DFT results

* hexagonal WMoO2S2 (space group P-6m2): PBE+D3(BJ) unit cell dimension a 2.971 Å, c 11.25 Å
* rhombohedral Sb2Se2Te (space group R3m), two-dimensional (2D) nanosheet, 3 layers: DFT (LDA) (remark: doubtful) ionization potential 4.62 eV
* α-SnSe, two-dimensional (2D) nanosheet, 3 layers: rev-vdW-DF2 ionization potential 4.55 eV; vs lab value: SnSe (orthorhombic (GeS-type, Pnma)): ionisation energy = 4.92 eV ((100) face, XPS secondary cut-off)
* rhombohedral GeSiCSn (space group R3m), As-for-Sn substitution, 1 in 7: PBE+D3(BJ) density of states within about 0.4 eV of the Fermi energy 0.131 states/eV per atom
* rhombohedral CdS (space group R3m), Cu-for-Cd substitution, under -0.75% of biaxial strain in the (111) plane, 1 in 16: MACE-MPA-0 (machine-learned potential) substitution energy 0.89 eV
* 3R-GaSe, neutral Ga vacancy defect (site 1 of 2), under +2% of biaxial strain in the (0001) plane, 28-atom cell: PBE+D3(BJ) mean outward relaxation of the nearest neighbours around the defect 0.291 Å, largest displacement magnitude among host-lattice atoms 1.492 Å
* hexagonal AgCuAl2 (space group P-6m2): SevenNet-0 (machine-learned potential) mean atomic volume 15.6 Å3/atom
* α-quartz GeO2 (0001) surface (space group P3_221), 5.7 Å film: DFT-PBEsol calculated band gap 2.09 eV; vs lab value: bulk GeO2 (hexagonal, quartz type, P3121): band gap = 6.6 eV